Calculated properties

HSE06@PBE predicts that zinc-blende aluminium arsenide(110) (thickness t = 18.1 Å) has an E_vac − E_VBM of 5.7 eV. Experiment gives AlAs (F-43m) an ionisation energy of 6 eV.

HSE06@PBE gives a sheet of orthorhombic germanium(II) selenide (2-layer slab) an E_vac − E_VBM of 4.8 eV. Experiment gives GeSe (orthorhombic (GeS-type, Pnma)) an ionisation energy of 5.47 eV (photoemission).

DFT-PBE gives Al₄As₃F₃(010) in Cm (thickness t = 7.9 Å) an E_vac − E_VBM of 5.7 eV.

r2SCAN+rVV10 gives a sheet of hafnium pentatelluride (HfTe₅) (remark: doubtful: the k-points may have missed a band edge, or a crossing of bands) an E_vac − E_VBM of 4.5 eV.

DFT-PBE gives the (001) surface of TiO2-II in Pbcn (7.4 Å film) an E_vac − E_VBM of 6.6 eV. Experimentally, TiO2 (P42/mnm) has an ionisation energy of 7.36 eV (single crystal, (001) face, photoelectron spectroscopy).

HSE06@PBE predicts that a sheet of Ge₄Se₃Te in Cmc2₁ (1-layer) has an E_vac − E_VBM of 4.6 eV.

DFT-HSE06 predicts that Si incorporated on the Sb sublattice (SiSb) (next to 6 Se) in a sheet of Sb₂Se₂Te (biaxial strain ε∥ = -1.6%, Si doping level 12.5%) (remark: doubtful) has an E_vac − E_VBM of 5.2 eV.

DFT (LDA) gives the (112̄0) surface of antimony arsenide (SbAs) in R3m (thickness t = 10.1 Å) an E_vac − E_VBM of 4.7 eV.

DFT-PBEsol predicts that the (11-20) surface of InAl2P2As in P3m1 (8.0 Å film) has an E_vac − E_VBM of 5.5 eV.

DFT-r2SCAN predicts that the (0001) surface of alpha-quartz SiO2 in P3121 (9.1 Å film) has an E_vac − E_VBM of 8.7 eV. Experimentally, SiO2 (amorphous) has an ionisation energy of 9.4 eV.

DFT-PBE gives the (110) surface of zinc-blende InP in F-43m (6.2 Å film) an E_vac − E_VBM of 5.2 eV. As measured, the (110) surface of InP (F-43m) has an ionisation energy of 5.69 eV ((110) face, photoelectric threshold).

DFT-PBEsol predicts that trirutile-type magnesium ditantalate(001) (thickness t = 18.4 Å) has an E_vac − E_VBM of 7.5 eV.

DFT (LDA) gives the (10-10) surface of wurtzite BeO in P63mc (4.7 Å film) an E_vac − E_VBM of 6.7 eV.

DFT-PBEsol predicts that the (001) surface of zirconium titanate (ZrTiO₄) in C2/m (thickness t = 14.4 Å) has an E_vac − E_VBM of 6.3 eV.

PBE+D3(BJ) predicts that a sheet of ZrSeTe in R3m (3 layers) (remark: doubtful) has an E_vac − E_VBM of 5.5 eV.

HSE06@PBE predicts that wurtzite cadmium(II) sulfide(112̄0) (thickness t = 6.3 Å) has an E_vac − E_VBM of 6.8 eV. Experimentally, CdS (P63mc) has an ionisation energy of 7.21 eV.

optB86b-vdW gives Cd₃S₂Se(010) in Imm2 (thickness t = 6.3 Å) an E_vac − E_VBM of 5.8 eV.

LAK predicts that CdMgSSe(112̄0) in R3m (thickness t = 8.4 Å) has an E_vac − E_VBM of 6.6 eV.

DFT-PBE predicts that the (112̄0) surface of sodium yttrium chloride (Na₃YCl₆) in R3̄ (thickness t = 7.0 Å) has an E_vac − E_VBM of 7.1 eV.

DFT-PBE gives a sheet of In₅GaSe₆ (remark: doubtful) an E_vac − E_VBM of 5.9 eV.

HSE06@PBE gives the (11-20) surface of Ga2AlP3 in P3m1 (3.9 Å film) an E_vac − E_VBM of 6.2 eV.

HSE06@PBE predicts that the (110) surface of strontiofluorite (strontium difluoride) (thickness t = 16.3 Å) has an E_vac − E_VBM of 8.2 eV. As measured, SrF2 (Fm-3m) has an ionisation energy of 10.96 eV (printed as work function, counted from valence band top).

DFT-PBEsol predicts that Mg₄ZnO₅(001) in Immm (thickness t = 14.9 Å) has an E_vac − E_VBM of 4.6 eV.

DFT-HSE06 predicts that neutral antisite Se on the Mo sublattice (SeMo) in a sheet of molybdenum(IV) selenide (MoSe₂) (supercell of 36 atoms) has an E_vac − E_VBM of 5.3 eV.